{"formula": "SiC", "sg": "C2/m", "case": "-1.2% uniaxial strain along [100]", "lab value": "unstrained SiC (R3m): volume 10.36 Å³/atom (diffraction)", "xc": "PET-OMat-S (machine-learned potential)", "volume per atom [Å³/atom]": 10.8}
{"formula": "Ag₂Au₃Sn", "sg": "P1", "xc": "r2SCAN meta-GGA", "mean density of states in a window of roughly ±0.4 eV centred on EF [states/eV per atom]": 0.257, "max. Γ phonon freq. (computed cell) [cm-1]": 143.5, "energy of mixing ΔE_mix (reference states: Au₅Sn and Ag₅Sn, both in space group R32) [meV per atom]": -46.96}
{"formula": "ordered Ti₃Te₁.₅Se₀.₅", "sg": "Amm2", "xc": "rVV10", "enthalpy of formation [eV/atom]": -0.57}
{"formula": "ScAsO3", "sg": "R3m", "xc": "HSE06 hybrid DFT", "effective mass of electrons [m_e]": 0.98}
{"formula": "In₄B₂As₃Sb₃", "sg": "P3m1", "case": "on the lattice of Ga4B2As3Sb3", "xc": "PET-OMat-S (machine-learned potential)", "remark": "without LO-TO splitting", "highest Γ-point phonon frequency [cm-1]": 626}
{"formula": "ZnO", "sg": "P3m1", "lab value": "ZnO (P63mc): highest zone-centre phonon 551.7 cm⁻¹ (single crystal, 10 K, inelastic neutron scattering)", "xc": "r2SCAN meta-GGA", "remark": "without LO-TO splitting", "highest Γ-point phonon frequency [cm-1]": 563}
{"formula": "BaTiAs₂O₈", "sg": "P-3", "xc": "DFT (PBEsol)", "bulk modulus B [GPa]": 42}
{"formula": "NaSbTe₂", "sg": "R-3m", "xc": "PBEsol+D3(BJ)", "remark": "doubtful: it includes the strain energy of another functional's geometry", "enthalpy of formation [eV/atom]": -0.40}
{"formula": "LiAg₃TiSe₃S", "sg": "R3m", "xc": "SevenNet-0+D3(BJ) (machine-learned potential)", "enthalpy of formation [eV/atom]": -0.58}
{"formula": "ordered PtPdTe₃Se₀.₅S₀.₅", "sg": "Cm", "xc": "HSE06+D3(BJ)", "calculated band gap [eV]": 0.00}
{"formula": "NaLiAl2O4", "sg": "R-3m", "case": "1 + 1 superlattice", "xc": "PET-MAD-S 1.6 (machine-learned potential)", "mean phonon thermal conductivity κph at a temperature of 300 K [W m⁻¹ K⁻¹]": 18.18, "lattice thermal conductivity perpendicular to the c axis at 300 K [W m⁻¹ K⁻¹]": 24.19, "c-axis component of the lattice thermal conductivity tensor at 300 K [W m⁻¹ K⁻¹]": 6.165, "direction-averaged lattice contribution to the thermal conductivity at 300 K with every element isotopically pure [W m⁻¹ K⁻¹]": 18.49}
{"formula": "In₂BiO₂", "sg": "Fmmm", "xc": "DFT (PBEsol)", "volume per atom [Å³/atom]": 18.7}
{"formula": "Cd₂Zr₃O₈", "sg": "C2/m", "case": "-1.6% uniaxial strain along [001]", "xc": "PET-MAD-S 1.6 (machine-learned potential)", "volume per atom [Å³/atom]": 14.1}
{"formula": "HfZr3C4", "sg": "Cmmm", "xc": "HISS", "calculated band gap [eV]": 0.00}
{"formula": "Sr₃In₂SnGe", "sg": "Imm2", "case": "on the lattice of Sr3Al2SnGe", "xc": "r2SCAN meta-GGA", "remark": "without LO-TO splitting", "highest Γ-point phonon frequency [cm-1]": 221}
{"formula": "Pb₂AlTaO₆", "sg": "Fm-3m", "case": "-3% biaxial strain in the (001) plane", "xc": "SevenNet-l3i5 (machine-learned potential)", "volume per atom [Å³/atom]": 12.1}
{"formula": "Ca3N2", "sg": "R-3c", "xc": "r2SCAN meta-GGA", "lowest zone-center optical phonon frequency (negative if imaginary) [cm-1]": 148.4, "mean phonon thermal conductivity κph at a temperature of 300 K [W m⁻¹ K⁻¹]": 7.418, "lattice thermal conductivity perpendicular to the c axis at 300 K [W m⁻¹ K⁻¹]": 7.029, "c-axis component of the lattice thermal conductivity tensor at 300 K [W m⁻¹ K⁻¹]": 8.197, "direction-averaged lattice contribution to the thermal conductivity at 300 K with every element isotopically pure [W m⁻¹ K⁻¹]": 7.498}
{"formula": "YTiPt4Al2", "sg": "P-6m2", "xc": "PET-OMat-S (machine-learned potential)", "polycrystalline shear modulus in the Voigt-Reuss-Hill approximation [GPa]": 43.28, "modulus of elasticity (Hill average) [GPa]": 118.0, "second-order elastic constant C11 [GPa]": 230.5, "second-order elastic constant C12 [GPa]": 123.5, "second-order elastic constant C13 [GPa]": 92.34, "second-order elastic constant C33 [GPa]": 221.2}
{"formula": "HfO₂", "sg": "P4₂/nmc", "case": "+2% uniaxial strain along [110]", "lab value": "unstrained HfO2 (P21/c): highest zone-centre phonon 773 cm⁻¹ (Raman scattering)", "xc": "DFT (PBEsol)", "remark": "without LO-TO splitting", "highest Γ-point phonon frequency [cm-1]": 649}
{"formula": "Pt₂Al₃", "sg": "I4/mmm", "case": "on the lattice of Ru2Al3", "xc": "DFT-LDA", "mean density of states in a window of roughly ±0.2 eV centred on EF [states/eV per atom]": 0.228}
{"formula": "Ba₄Ge₃O₁₀", "sg": "I4/mmm", "xc": "SOGGA", "enthalpy of formation [eV/atom]": -2.34}
{"formula": "CaClI", "sg": "C2/m", "case": "at 1.5 GPa", "xc": "r²SCAN+D3(BJ)", "lowest zone-center optical phonon frequency (negative if imaginary) [cm-1]": 43.13}
{"formula": "ordered HfSn₀.₅Ge₀.₅O₄", "sg": "C222", "xc": "vdW-DF", "effective mass of electrons [m_e]": 0.49}
{"formula": "CsBaSrO6I", "sg": "R3", "xc": "SevenNet-0 (machine-learned potential)", "volume per atom [Å³/atom]": 19.5}